1. Ca₂HfNbSe₆ in P4/mmm: HSE06 (remark: doubtful: it includes the strain energy of another functional's geometry) formation energy -1.19 eV per atom
2. C4H9PO4Se in Pc: HSE06+D3 volume 11.3 Å³ per atom
3. Ho₃Cr₃Ga in Cmcm: PBE formation energy 0.13 eV per atom
4. Zn3SnO in Pm-3m: HSE06 density of states within about 0.2 eV of the Fermi level 0.270 states/eV per atom
5. In7GaP5Sb3 in R3m: LDA (remark: doubtful: it includes the strain energy of another functional's geometry) formation energy -0.13 eV per atom
6. Pd₃Pt₂Ni₃ in R3m, P = 8 GPa: PBEsol volume 12.9 Å³ per atom
7. Ga₃B₂As₄Sb in Cm: HSE06 (remark: doubtful: it includes the strain energy of another functional's geometry) formation energy -0.14 eV per atom
8. CaTiN2 in P3m1: PBEsol volume 12.4 Å³ per atom; vs experimental value: CaTiN2 (Pmmn): volume 13.41 Å³/atom (293 K, diffraction)